DFT results

crystal & symmetry & case & expt. & theory & result \\
\hline
monoclinic ordered Mg0.5Zn0.5Br2 & C2/m, No. 12 & two-dimensional crystal, layer count 3 & - & PBE+D3(BJ) & mean nearest-neighbor separation 2.640 angstrom; z_max − z_min of the atomic positions 15.59 angstrom; mean interlayer spacing ⟨d⟩ 6.281 angstrom \\
SnS2 & - & two-dimensional crystal & - & PBEsol & E_vac − E_CBM 5.23 eV \\
tetragonal La2MnSb4 & P-4m2, No. 115 & neutral Sb vacancy (site 2 of 3), calculated in a cell of 28 atoms & - & PBEsol & N(E) within ~0.4 eV of E_F 0.512 states/eV per atom; total magnetic moment per cell 0.004 μ_B; maximum local spin moment 3.304 μ_B \\
monoclinic ordered Al0.5In0.5N & Cm, No. 8 & C-on-N substitution (site 4 of 4), 1 of 16 replaced & - & PBE & a-axis lattice constant 12.33 angstrom; unit-cell parameter b 3.315 angstrom; lattice constant c 5.855 angstrom; average nearest-neighbor distance at the 4-coordinate dopant site 2.095 angstrom; relative change in volume per atom 0.778 % \\
kesterite-type Cu2ZnGeSe4 & - & - & - & MACE-MPA-0 (machine-learned potential) & Hill shear modulus 23.82 GPa; Young's modulus (Voigt–Reuss–Hill average) 62.81 GPa; C11 78.57 GPa; C12 47.94 GPa; C13 47.92 GPa; C33 74.66 GPa \\
tetragonal LaCuOTe & P4/nmm, No. 129 & (100) surface plane, thickness t = 6.2 Å & - & SevenNet-l3i5 (machine-learned potential) & E_surf 0.54 J m-2 \\
Na2TaSbO6 & P21/c & - & - & PBE & directionally averaged hole effective mass (harmonic mean) 3.018 m0; energy of mixing ΔE_mix (reference states: NaTaO3 and NaSbO3, both in space group Pnma) -10.96 meV/atom \\
CaAlSi & - & (11-20) film, about 10 Å thick (on the ordered crystal's own axes), with Sr for the outermost Ca & - & PBE & mean nearest-neighbor separation 2.695 angstrom; z_max − z_min of the atomic positions 9.130 angstrom; nearest-neighbour separation between a substitutional atom and the host film 3.164 angstrom \\
hexagonal WN & P-6m2, No. 187 & - & formation enthalpy = -24.5 kJ/mol (δ, WC-type, 298 K) & r2SCAN & formation energy from the elements -0.16 eV per atom \\
C54 TiSi2 & - & (110) surface plane, thickness t = 8.2 Å & - & PBE & N(E) within ~0.2 eV of E_F 0.559 states/eV per atom \\
BaTiO3 & Amm2 & - & BaTiO3 (P4mm): band gap = 3.4 eV & PBEsol & calculated maximum gap around the Fermi energy 2.147 eV; calculated energy of the lowest unoccupied state relative to the highest occupied state 2.147 eV \\
hexagonal MgSnN2 & P-6m2, No. 187 & - & - & PBE & volume 13.3 A^3/atom \\
rhombohedral GaSc2InO6 & R3, No. 146 & - & - & MACE-MPA-0 (machine-learned potential) & C44 70.76 GPa; Γ-point frequency of the computational cell's topmost phonon branch 617.2 cm-1; energy of mixing ΔE_mix (reference states: GaIn3O6 and GaSc3O6, both in space group R3) 10.66 meV/atom; Poisson's ratio (Hill) 0.309; longitudinal sound speed in the polycrystalline material 7.109 km s⁻¹; polycrystalline transverse sound velocity 3.734 km s⁻¹ \\
beta-InSe & - & Zn-on-In substitution, 1 of 16 replaced & undoped InSe (P63/mmc): band gap = 1.27 eV (300 K, optical absorption) & PBE+D3(BJ) & calculated maximum gap around the Fermi energy 0.203 eV; calculated energy of the lowest unoccupied state relative to the highest occupied state 0.000 eV \\
orthorhombic Ru2Pt & Immm, No. 71 & (010) surface plane, thickness t = 3.8 Å & - & SevenNet-l3i5 (machine-learned potential) & E_surf 1.86 J m-2 \\
orthorhombic SiC & Pmma, No. 51 & - & - & PBEsol+D3 & N(E) within ~0.2 eV of E_F 0.141 states/eV per atom \\
cubic Si4GeC3 & P-43m, No. 215 & - & - & PBEsol & bulk modulus B_0 162 GPa \\
rhombohedral LiBiSe2 & R-3m, No. 166 & neutral Li antisite on the Bi site, calculated in a cell of 28 atoms & - & PBE & mean outward relaxation of the nearest neighbours around the defect -0.071 angstrom; maximum change in position of a host atom 0.243 angstrom \\
trigonal CdGeI6 & P312, No. 149 & two-dimensional crystal, layer count 2 & - & PBE+D3(BJ) & valence band maximum below the vacuum level 6.00 eV \\
GeSi2C2Sn & Cm & (010) surface, 3.4 Å film & - & r2SCAN & calculated smallest valence-to-conduction band gap at the same k-point 1.708 eV \\
GaAl2N2As & P21 & (100) surface, 10.3 Å film & - & PBE+D3(BJ) & valence band maximum below the vacuum level 5.33 eV \\
S phase (MgCuAl2) & - & neutral Mg vacancy, 32-site supercell, all Δμ = 0 relative to the elemental phases & - & r2SCAN & defect formation energy 1.42 eV \\
alpha-MoB2 & - & C-on-B substitution, 1 of 16 replaced & - & PBEsol & energy of substitution 2.03 eV \\
orthorhombic In2GaP2As & Imm2, No. 44 & - & - & vdW-DF-C09 & calculated smallest valence-to-conduction band gap at the same k-point 0.605 eV \\